Crystal & Symmetry & Case & Functional & Computed E_g (direct) [eV] & lab value \\
\hline
monoclinic SnPb3Se2Te2 & C2/m & (100) surface, 14.4 Å slab & DFT (PBEsol) & 0.318 & - \\
monoclinic WMo3S8 & Cm & - & HSE06@PBE & 2.130 & - \\
rhombohedral Cd5SeTe4 & R3m & - & DFT (PBE) & 0.586 & Cd5SeTe4 (alloy, F-43m): band gap 1.43 eV (photoluminescence) \\
trigonal BaMg2Sb2 & P-3m1 & (10-11) surface, 14.9 Å slab & HSE06+D3(BJ) & 1.449 & - \\
monoclinic In4Se3S & Pm & nanosheet, 1-layer & HSE06@PBE & 2.446 & - \\
rhombohedral In4GaAs5 & R3m & (11-20) surface, 6.4 Å slab & DFT (r2SCAN) & 0.952 & In0.8Ga0.2As (alloy, zinc blende, F-43m): band gap 0.55 eV (film, 77 K, photoluminescence) \\
trigonal ScAlN2 & P3m1 & (11-20) surface, 10.0 Å slab & vdW-DF-C09 & 2.361 & - \\
orthorhombic GeSi3 & Pmn21 & - & HSE06@PBE & 0.944 & - \\
CuPt-ordered InGaSb2 & R3m & (11-20) surface, 11.4 Å film & HSE06+D3(BJ)-ATM & 0.983 & bulk Ga0.5In0.5Sb (alloy, F-43m): band gap 0.34 eV \\
rhombohedral Bi2SeTe2 & R3m & nanosheet, 1-layer & HSE06@PBE & 1.849 & Bi2SeTe2 (R-3m): band gap 0.3 eV (n-type) \\
monoclinic Ge2AsP & Cm & nanosheet, 1-layer & PBE0@PBE & 2.932 & - \\
h-MgO & P63/mmc & - & DFT (PBEsol) & 3.186 & MgO (magnesia, Fm-3m): band gap 7.8 eV \\
trigonal Rb2SnF6 & P-3m1 & (10-10) surface, 10.7 Å slab & DFT (PBE) & 5.242 & - \\
wurtzite ZnS & P63mc & (10-10) surface, 13.3 Å slab & WC & 2.084 & bulk ZnS (2H, P63mc): band gap 3.91 eV (2 K, gap at Gamma) \\
monoclinic WSSe & Cm & - & PBE+D3(BJ) & 1.385 & WSSe (alloy, P63/mmc): optical gap 1.77 eV (1 layer, micro-photoluminescence peak) \\
monoclinic HfZrO4 & P21 & (100) surface, 15.1 Å slab & HSE06@PBE & 5.403 & - \\
AlSb & - & (110) surface, 13.2 Å slab & HSE06@PBE & 1.824 & bulk AlSb (F-43m): smallest direct gap 2.3 eV (300 K) \\
monoclinic NaOH & P21/m & - & HSE06@PBE & 4.859 & - \\
orthorhombic YSc3InN5 & Imm2 & (010) surface, 4.6 Å slab & DFT (PBEsol) & 1.008 & - \\
Lu2O3 & - & thin film exposing the (0001) face, ca. 12 Å thick & WC & 3.932 & - \\
trigonal WSeTe & P-3m1 & nanosheet, 1-layer & HSE06@PBE & 2.098 & - \\
InAlPSb & R3m & (11-20) surface, 4.3 Å film & HSE06@PBE & 2.436 & - \\
W2Mo2S5Se3 & Cm & - & HSE06@PBE & 1.983 & - \\
orthorhombic YAl2N3 & Cmc21 & (110) surface, 15.0 Å slab & hybrid DFT (HSE06) & 3.010 & - \\
corundum-type Ga2O3 & - & (0001) surface, 6.8 Å slab & HSE06@PBE & 4.563 & bulk Ga2O3 (α (corundum), R-3c): smallest direct gap 5.3 eV \\
SnSiO4 & Cmmm & (010) surface, 9.7 Å film & HSE06@PBE & 3.158 & - \\
bismuthinite (Bi2S3) & Pnma & - & DFT-LDA & 1.130 & Bi2S3 (Pnma): smallest direct gap 1.7 eV (electrodeposited film) \\
tetragonal Bi2O2S & I4/mmm & - & HSE06+D3(BJ) & 2.310 & - \\
rhombohedral CdCl2 & R-3m & nanosheet, 2-layer & DFT (r2SCAN) & 4.378 & bulk CdCl2 (R-3m): band gap 6.4 eV (single crystal, near-normal-incidence reflectance) \\
GeSnO4 & Cmmm & - & HSE06@PBE & 2.432 & - \\
HfO2 & Pbca & (001) surface, 5.0 Å film & HSE06@PBE & 4.916 & bulk HfO2 (phase not stated): smallest direct gap 5.9 eV \\
Li2SiO3 & Cmc21 & (110) surface, 4.7 Å film & HSE06@PBE & 5.442 & - \\